Task: estimate the r2SCAN result for ZrC (P63/mmc) (P = 5 GPa).
Answer: minimum optical phonon frequency ω_min at the Γ point (imaginary modes negative) 214.9 cm-1

Task: estimate the PBEsol result for PVO4 (Cmmm) (+1.2% biaxial strain in the (001) plane).
Answer: N(E) within ~0.4 eV of EF 0.373 states/eV per atom, largest on-site spin moment 1.046 μ_B, strain energy 4.089 meV atom⁻¹ and mean in-plane stress σ∥ (positive = tensile) 6.053 GPa
When unstrained PVO4 (Cmcm) is measured, the ordered moment is 0.8 μB (for V, 2 K, neutron powder diffraction).

Q: What does r2SCAN give for Al3NP2 (P3m1) ((0001) plane strained biaxially by -1.5%)?
A: The cell volume per atom is 16.5 Å³ per atom.

Q: What does MACE-MPA-0 (machine-learned potential) give for CdHgZn2S4 (P3m1)?
A: The cell volume per atom is 23.3 Å³ per atom.